1. ZrF4 (I41/amd), Ta substituting for Zr, 1 in 8: AM05 theoretical widest band gap in the vicinity of the Fermi level 5.196 eV, theoretical HOMO-LUMO energy gap ΔE_HL 0.533 eV
2. ordered In0.375Al0.625N (#8), Pb incorporated on the Al sublattice (site 4 of 5), 1/10 substitution: HSE06 theoretical widest band gap in the vicinity of the Fermi level 1.278 eV, theoretical HOMO-LUMO energy gap ΔE_HL 0.000 eV
3. NiGa2O4 (Imma), N substituting for O (next to 3 Ga and 1 Ni), 1 in 16: HSE06 (remark: not the ground state; doubtful) theoretical widest band gap in the vicinity of the Fermi level 1.792 eV [experiment: NiGa2O4 (alloy, Fd-3m): band gap 3.8 eV (film, spectroscopic ellipsometry)]
4. SnIn2Mg3O8 (#8): HISS theoretical widest band gap in the vicinity of the Fermi level 3.938 eV, theoretical HOMO-LUMO energy gap ΔE_HL 3.938 eV
5. PdRb2H4 (#139): optB88-vdW theoretical widest band gap in the vicinity of the Fermi level 2.639 eV, theoretical HOMO-LUMO energy gap ΔE_HL 2.639 eV
6. La2TeH4 (#166), P incorporated on the Te sublattice, x_P = 14.3%: PBEsol theoretical widest band gap in the vicinity of the Fermi level 1.716 eV, theoretical HOMO-LUMO energy gap ΔE_HL 0.000 eV
7. K2Rb2OBr2 (#139), neutral O vacancy defect, calculated in a cell of 35 atoms: SCAN0 theoretical widest band gap in the vicinity of the Fermi level 1.811 eV
8. Te4O9 (#148): DD-r2SCANH theoretical widest band gap in the vicinity of the Fermi level 4.169 eV, theoretical HOMO-LUMO energy gap ΔE_HL 4.169 eV
9. CdMgSTe (#25): HSE06 theoretical widest band gap in the vicinity of the Fermi level 1.913 eV, theoretical HOMO-LUMO energy gap ΔE_HL 1.913 eV
10. ordered Cd0.5Zn0.5Se (#160): HSE06 theoretical widest band gap in the vicinity of the Fermi level 1.685 eV, theoretical HOMO-LUMO energy gap ΔE_HL 1.685 eV [experiment: Cd0.5Zn0.5Se (alloy, F-43m): band gap 2.1 eV (experimental value quoted from Adachi's 2009 compilation)]
11. ordered CdS0.5Se0.5 (#122): r2SCAN+D4 theoretical widest band gap in the vicinity of the Fermi level 1.285 eV, theoretical HOMO-LUMO energy gap ΔE_HL 1.285 eV
12. NbLa3O7 (#63), Ca incorporated on the La sublattice (4-fold site), x_Ca = 16.7%: HISS (remark: doubtful: the run may have ended in a false, metastable or unconverged electronic or spin state) theoretical widest band gap in the vicinity of the Fermi level 4.585 eV, theoretical HOMO-LUMO energy gap ΔE_HL 0.000 eV, maximum local spin moment 0.138 μ_B [experiment: undoped NbLa3O7 (phase not stated): band gap 3.9 eV (powder)]
13. GaInZnSe3Te (#1): PBEsol theoretical widest band gap in the vicinity of the Fermi level 1.019 eV, theoretical HOMO-LUMO energy gap ΔE_HL 1.019 eV
14. KNa2Cu3P2 (R-3m), Pd substituting for Cu, 1 in 12: r2SCAN theoretical widest band gap in the vicinity of the Fermi level 0.483 eV, theoretical HOMO-LUMO energy gap ΔE_HL 0.000 eV
15. PbSrBa2Se4 (#10), neutral antisite Sr on the Ba sublattice (site 1 of 2), calculated in a cell of 32 atoms: GW (G0W0 from r2SCAN) theoretical widest band gap in the vicinity of the Fermi level 3.309 eV, theoretical HOMO-LUMO energy gap ΔE_HL 3.309 eV
16. Ca5Ge3O11 (#2), S incorporated on the O sublattice (site 4 of 11), 1/22 substitution: SCAN theoretical widest band gap in the vicinity of the Fermi level 4.051 eV, theoretical HOMO-LUMO energy gap ΔE_HL 4.051 eV
17. PtSSe, Sb incorporated on the Se sublattice (site 2 of 3) in a sheet, 1/9 substitution: HSE06 theoretical widest band gap in the vicinity of the Fermi level 1.285 eV, theoretical HOMO-LUMO energy gap ΔE_HL 0.000 eV
18. silver tetraiodozincate (#31), Hg incorporated on the Zn sublattice, 1/4 substitution: TASK theoretical widest band gap in the vicinity of the Fermi level 2.723 eV, theoretical HOMO-LUMO energy gap ΔE_HL 2.723 eV
19. chalcopyrite AgInS2 (I-42d), Sc substituting for Ag, 1 in 8: r2SCANh (remark: doubtful: the moment doesn't fit the electron count, so bands are partly filled on this k-mesh) theoretical widest band gap in the vicinity of the Fermi level 1.091 eV, theoretical HOMO-LUMO energy gap ΔE_HL 0.000 eV, total spin magnetic moment of the cell 1.25 μ_B, maximum local spin moment 0.264 μ_B [experiment: undoped AgInS2 (chalcopyrite, I-42d): band gap 1.9 eV (direct, at unspecified low temperature, electroreflectance)]
20. Cr2ZnBaO8 (#148), neutral Cr vacancy defect, calculated in a cell of 36 atoms: PBEsol theoretical widest band gap in the vicinity of the Fermi level 1.494 eV, theoretical HOMO-LUMO energy gap ΔE_HL 1.494 eV
21. GaB4P4Sb (#82), C incorporated on the P sublattice, 1/16 substitution: HSE06 theoretical widest band gap in the vicinity of the Fermi level 1.471 eV, theoretical HOMO-LUMO energy gap ΔE_HL 0.000 eV
22. chalcopyrite ZnGeP2 (I-42d), B substituting for Zn, 1 in 10: r2SCAN theoretical widest band gap in the vicinity of the Fermi level 1.254 eV, theoretical HOMO-LUMO energy gap ΔE_HL 0.000 eV [experiment: undoped ZnGeP2 (I-42d): band gap 2.2 eV]
23. hexagonal perovskite Nb4Ba5O15: r2SCAN theoretical widest band gap in the vicinity of the Fermi level 3.187 eV, theoretical HOMO-LUMO energy gap ΔE_HL 3.187 eV [experiment: band gap 3.85 eV (layered perovskite)]
24. Cd5Zn2S4Se3 (R3m), neutral Se vacancy (site 2 of 3), 42-atom cell: HSE12 theoretical widest band gap in the vicinity of the Fermi level 1.768 eV, theoretical HOMO-LUMO energy gap ΔE_HL 1.768 eV